Simulation summary

Tl2Te5 (I4/m, tetragonal), biaxial ε∥ = +0.8%, (110) plane / PET-OMat-S+D3(BJ) (machine-learned potential) / volume: 34.1 Å^3/atom
γ-MoC / r2SCAN (remark: without LO-TO splitting) / top zone-centre optical mode: 605 cm⁻¹
GeSi3O8 (P2/m, monoclinic), uniaxial strain ε = -2.4% along [100] / HSE06@PBE / calculated smallest valence-to-conduction band gap at the same k-point: 6.049 eV
TiAs (P63/mmc), -1.5% uniaxial strain along [1-100] / PBE / density of states within about 0.2 eV of the Fermi energy: 0.458 states/eV per atom / elastic strain energy: 1.689 meV per atom / uniaxial stress σ (positive in tension): -2.038 GPa
B3Al3P5As (Pmm2, orthorhombic) / MACE-MPA-0 (machine-learned potential) / G_Hill: 40.81 GPa / Young's modulus E in the Hill approximation: 104.5 GPa / isotropic Poisson ratio (VRH): 0.281 / hardness (Vickers, empirical estimate): 6.163 GPa / longitudinal sound velocity vl (polycrystalline): 6.754 km s⁻¹ / polycrystalline shear wave velocity: 3.731 km s⁻¹
Ba2Hf2Se3Te3 (P-6m2, hexagonal), at a pressure of 2 GPa / PBE / a-axis lattice constant: 7.424 Å / c: 6.410 Å / ρ: 6.792 g cm⁻³ / average nearest-neighbor distance ⟨dNN⟩: 2.933 Å / shortest Hf–X distance (X in the first shell): 2.669 Å / d_max from Hf to its first coordination shell: 3.343 Å
K2Zn6O7 (P42/mnm, tetragonal), biaxial ε∥ = -0.75%, (100) plane / PBEsol / average in-plane stress (tensile positive): -1.134 GPa
spinel MgIn2O4 (Fd-3m, cubic), at a pressure of 10 GPa / PBEsol / calculated smallest valence-to-conduction band gap at the same k-point: 2.207 eV
orthorhombic MgSiN2 (Pna21) / PBE / calculated smallest valence-to-conduction band gap at the same k-point: 4.546 eV [measured: MgSiN2 (Pna21): smallest direct gap 6.35 eV (film, optical transmittance)]
W3MoSi8 (C2/m, monoclinic) / PBEsol / volume: 13.4 Å^3/atom
SrYbMg4Bi4 (C2/m, monoclinic) / SevenNet-0 (machine-learned potential) / G_Hill: 9.58 GPa / Young's modulus E in the Hill approximation: 25.90 GPa
rock-salt NaH, biaxial ε∥ = -1%, (001) plane / PBE+D3(BJ) / elastic strain energy: 0.411 meV per atom / average in-plane stress (tensile positive): -0.655 GPa
NaNbSe2 (P63/mmc, hexagonal), biaxial ε∥ = -1.2%, (0001) plane / MACE-MPA-0 (machine-learned potential) (remark: without LO-TO splitting) / top zone-centre optical mode: 282 cm⁻¹
Zr2Sn2TeS3Se4, sheet / HSE06@PBE (remark: doubtful) / electron affinity χ: 5.65 eV
ZnGaAlO4 (Imma), +1.2% biaxial strain in the (001) plane / PBEsol / volume: 10.0 Å^3/atom
SrCaHf2O6 (P4/mmm, tetragonal) / PBE (remark: doubtful: it includes the strain energy of another functional's geometry) / formation energy from the elements: -3.33 eV per atom
hcp Mg (P63/mmc), at 2 GPa / RPBE+D3 / volume: 22.1 Å^3/atom [measured: Mg (P63/mmc) at ambient pressure: volume 23.24 Å³/atom (diffraction)]
AgAu5AlSn (R3m) / PW91 / density of states within about 0.2 eV of the Fermi energy: 0.290 states/eV per atom
HfZrN2Cl2, nanosheet / PBE (remark: doubtful) / ionisation energy: 6.66 eV
ZnCuO2 (P4/mmm) / PW91 / N(EF): 0.365 states/eV per atom / ⟨vF⟩: 4.677 10⁵ m/s
In3AlO6 (R3, rhombohedral) / SevenNet-l3i5+D3(BJ) (machine-learned potential) / formation energy from the elements: -1.97 eV per atom
SiO2 (P6522, hexagonal), uniaxial strain ε = +1.5% along [0001] / PBE / elastic strain energy: 1.131 meV per atom / uniaxial stress σ (positive in tension): 1.336 GPa
Fe3CoPdNi (Amm2) / r2SCAN / net spin moment: 1.87 μ_B/atom
ZrGeO4 (I-4m2, tetragonal) / rigid-ion Morse (force field) (remark: doubtful: it relaxed to a cell whose proportions differ from the given one's by over 8%; without LO-TO splitting) / top zone-centre optical mode: 981 cm⁻¹ [measured: ZrGeO4 (I41/a): highest zone-centre phonon 802 cm⁻¹ (powder, Raman spectroscopy)]
WSiC2 (I-42d, tetragonal), biaxial ε∥ = -2%, (001) plane / MACE-MPA-0 (machine-learned potential) / elastic strain energy: 6.539 meV per atom / average in-plane stress (tensile positive): -4.458 GPa
Ga2PBr (P3m1, trigonal), fixed Ga2PCl cell / PBE / density of states within about 0.4 eV of the Fermi energy: 0.156 states/eV per atom
Sc2V3InO9 (P63cm) / PBE+U / volume: 12.0 Å^3/atom
rutile (TiO2), biaxial ε∥ = +0.75%, (100) plane / PBE / elastic strain energy: 1.209 meV per atom / average in-plane stress (tensile positive): 2.401 GPa
ScBN2 (Pmm2, orthorhombic) / rev-vdW-DF2 / volume: 10.2 Å^3/atom
wurtzite SiGe (P63mc, hexagonal) / r2SCAN / calculated energy gap: 0.66 eV [measured: Si0.5Ge0.5 (alloy, amorphous): optical gap 1.43 eV (film, hydrogenated a-Si,Ge:H, about 50 at.% Ge, magnetron sputtered, Tauc plot)]
WMoO6 (Imma) / r2SCAN / volume: 14.1 Å^3/atom
MgSO (R3, rhombohedral) / MACE-MPA-0 (machine-learned potential) / volume: 13.9 Å^3/atom